Calculated properties

Calculations on CuV2S4 in F-43m with r2SCAN yield a ∂Eg/∂p of 3.6 meV/GPa, a calculated derivative of the band gap with respect to ln V of -0.37 eV, a slope of ln(magnetic moment) vs. ln(volume) of 1.00 and a B of 102 GPa.
With r2SCAN+rVV10, we obtain for ordered CaTe0.8Se0.2 in Immm, orthorhombic a ∂Eg/∂p of -63.9 meV/GPa, a calculated derivative of the band gap with respect to ln V of 2.77 eV, a calculated derivative of the smallest direct gap with respect to ln V of 2.01 eV and a B of 43.4 GPa.
Calculations on Gd2Te4SO14 in P-1 with r2SCAN yield a ∂Eg/∂p of -18.3 meV/GPa, a calculated derivative of the band gap with respect to ln V of 0.86 eV, a calculated derivative of the smallest direct gap with respect to ln V of 0.79 eV, a slope of ln(magnetic moment) vs. ln(volume) of 0.01 and a B of 47.0 GPa.
Calculations on berthierite (FeSb2S4) with r2SCAN yield a ∂Eg/∂p of 4.8 meV/GPa, a calculated derivative of the band gap with respect to ln V of -0.14 eV, a calculated derivative of the smallest direct gap with respect to ln V of -0.29 eV, a slope of ln(magnetic moment) vs. ln(volume) of 0.08 and a B of 29.5 GPa. Experiment gives it a bulk modulus of 37.2 GPa (single crystal, 295 K, single-crystal X-ray diffraction to 8 GPa).
With r2SCAN+rVV10, we obtain for C5H5N6NaO in P21/c, monoclinic a ∂Eg/∂p of -101 meV/GPa, a calculated derivative of the band gap with respect to ln V of 1.82 eV, a calculated derivative of the smallest direct gap with respect to ln V of 1.82 eV and a B of 18.1 GPa.
Calculations on V2MgO2F8 in C2/m, monoclinic with r2SCAN+rVV10 yield a ∂Eg/∂p of -31.3 meV/GPa, a calculated derivative of the band gap with respect to ln V of 0.69 eV, a calculated derivative of the smallest direct gap with respect to ln V of 0.73 eV and a B of 22.0 GPa.
With r2SCAN+rVV10, we obtain for AuLaTe2 in Pbcm, orthorhombic a ∂Eg/∂p of -48.7 meV/GPa, a calculated derivative of the band gap with respect to ln V of 2.39 eV, a calculated derivative of the smallest direct gap with respect to ln V of 2.60 eV and a B of 49.0 GPa.
Calculations on NaP in P212121 with r2SCAN yield a ∂Eg/∂p of 35.9 meV/GPa, a calculated derivative of the band gap with respect to ln V of -1.07 eV, a calculated derivative of the smallest direct gap with respect to ln V of -1.02 eV and a B of 29.9 GPa.
With r2SCAN+rVV10, we obtain for PdS2O5 in Cmcm a ∂Eg/∂p of -42.2 meV/GPa, a calculated derivative of the band gap with respect to ln V of 0.83 eV, a calculated derivative of the smallest direct gap with respect to ln V of 0.83 eV and a B of 19.7 GPa.
Calculations on VFe3Zn2O8 in C2/m, monoclinic with r2SCAN+U yield a ∂Eg/∂p of -11.2 meV/GPa, a calculated derivative of the band gap with respect to ln V of 2.06 eV, a calculated derivative of the smallest direct gap with respect to ln V of 1.58 eV, a slope of ln(magnetic moment) vs. ln(volume) of 0.12 and a B of 185 GPa.
With r2SCAN, we obtain for AgYS2 in Pnma, orthorhombic a ∂Eg/∂p of -43.1 meV/GPa, a calculated derivative of the band gap with respect to ln V of 3.34 eV, a calculated derivative of the smallest direct gap with respect to ln V of 3.73 eV and a B of 77.5 GPa.
Calculations on Ca2GeS3 in Immm with r2SCAN yield a ∂Eg/∂p of -25.9 meV/GPa, a calculated derivative of the band gap with respect to ln V of 1.65 eV, a calculated derivative of the smallest direct gap with respect to ln V of 1.05 eV and a B of 63.5 GPa.